When ordered Sc0.5Ga0.5N in #156 is calculated with GW (G₀W₀@PBE), the calculated band gap is 3.08 eV.
When AgCd2FeTe4 in #8 (+3% biaxial strain parallel to (001), zero out-of-plane strain) is calculated with PBE, the calculated band gap is 0.00 eV.
We ran GW (G₀W₀@PBEsol) on Al3PAs2 in #156 and found that its calculated band gap is 1.96 eV.
When BaCaHfZrO6 in Pmmm (at 3 GPa) is calculated with PBE0@PBE, the calculated band gap is 6.00 eV.
When orthorhombic barium orthosilicate (at 8 GPa) is calculated with HSE06@PBE, the calculated band gap is 6.75 eV.
When PtPdSn8 in #21 ([100] axis strained uniaxially by +2%) is calculated with SCAN, the calculated band gap is 0.00 eV.
When InAlO3 in #9 ([010] axis strained uniaxially by +1.5%) is calculated with HSE06@PBE, the calculated band gap is 3.77 eV.
When KBiZr2O6 in #25 is calculated with PBE0@PBE, the calculated band gap is 5.51 eV.
We ran rev-vdW-DF2 on KSbO2 in #166 and found that its calculated band gap is 0.21 eV.
When Mg2Zn2TeSe3 in #42 is calculated with r2SCAN0, the calculated band gap is 3.50 eV.
We ran r2SCAN+D3(BJ) on AgSb2Au in #65 (at 3 GPa) and found that its calculated band gap is 0.00 eV.
When a freestanding sheet of Zr2TiS3Se3 is calculated with HSE06, the calculated band gap is 1.13 eV.
When CdCuH2F2 in Cmmm is calculated with PBEsol, the calculated band gap is 0.00 eV.
We ran HSEsol on GaB2N2P in #8 and found that its calculated band gap is 2.17 eV.
When sarcopside-type Ni3P2O8 in #14 (at 9 GPa) is calculated with HSE06, the calculated band gap is 4.88 eV. Experimentally, Ni3P2O8 (P21/c) at ambient pressure has a band gap of 4.74 eV (powder, diffuse reflectance).
When In8P5As3 in Pm is calculated with PBE (remark: doubtful: the gap is so narrow that the bands may be crossed or inverted), the calculated band gap is 0.05 eV.